Computed values

ZnS (zinc sulphide) (P3m1) (biaxially strained by +1% in the (10-10) plane) was studied in Stillinger-Weber (force field), where its atomic volume equals 19.9 Å³/atom. In the lab, unstrained ZnS (16-layer polytype, P63mc) shows a volume of 19.78 Å³/atom (diffraction).

In<sub>2</sub>Ga<sub>2</sub>Se<sub>3</sub>Te (Cm) was studied in SevenNet-0+D3(BJ) (machine-learned potential), where its atomic volume equals 28.5 Å³/atom.

delafossite RhPdO<sub>2</sub> (ε_[11-20] = -2%, uniaxial) was studied in PET-OMat-S (machine-learned potential), where its atomic volume equals 12.2 Å³/atom.

Within r2SCAN, HfPSe (Immm) is found to have an atomic volume of 18.9 Å³/atom.

MgLa<sub>2</sub>SiO<sub>6</sub> (I4/m) (biaxially strained by +2.4% in the (001) plane) was studied in PBEsol, where its atomic volume equals 11.3 Å³/atom.

Ag<sub>2</sub>O<sub>3</sub> (silver(III) oxide) (Fdd2) (ε_[001] = +3%, uniaxial) was studied in HSE06, where its atomic volume equals 12.9 Å³/atom. Experimentally, unstrained Ag2O3 (Fdd2) has a volume of 12.36 Å³/atom (diffraction).

Within vdW-DF3-opt2, PdAg<sub>3</sub> (P6<sub>3</sub>/mmc) is found to have an atomic volume of 16.6 Å³/atom.

Within PET-OMat-S (machine-learned potential), BaSrAgBi (F-43m) is found to have an atomic volume of 35.9 Å³/atom.